Simulation summary

At the PET-MAD-S 1.6 (machine-learned potential) level, VTaSe5 in P-1, #2 shows a lowest optical phonon at the zone centre (negative if imaginary) of 40.96 cm⁻¹.

At the rVV10+SOC level, VSeCl in C2/m, #12 shows a net moment of 0.1 μB per atom.

At the DFT (PBEsol) level, AuRb3Br2 in Immm, #71 shows a lowest optical phonon at the zone centre (negative if imaginary) of 34.81 cm⁻¹, a mean electronic relative permittivity of 2.958 and a long-wavelength refractive index (mean over directions) of 1.720.

According to DFT (PBEsol), Ge2SnN4 in R3m, #160 has a shear modulus (Hill average) of 125.2 GPa, a Young's modulus (Hill average) of 312.1 GPa, an elastic constant C11 of 399.4 GPa, an elastic constant C12 of 125.0 GPa and an elastic constant C13 of 92.39 GPa.

As measured, La2SbO2 (I4/mmm) has a = 4.067, c = 13.705 Å (anti-ThCr2Si2 type tetragonal, powder). At the r2SCAN meta-GGA level, La2SbO2 in I4/mmm, #139 shows a lattice constant a of 4.053 Å, a lattice constant c of 14.06 Å, a density of 6.206 g/cm³ and a mean distance to the nearest neighbour of 2.629 Å.

According to LDA+U, LiFe2IO6 in R3 has a net moment of 0.0 μB per atom.

At the HSE06+D3 level, InCl2I in C2/m, #12 shows a calculated smallest direct gap of 3.699 eV.

According to DFT (PBEsol), beta-tungsten (remark: without LO-TO splitting) has a top optical phonon of 257 cm⁻¹.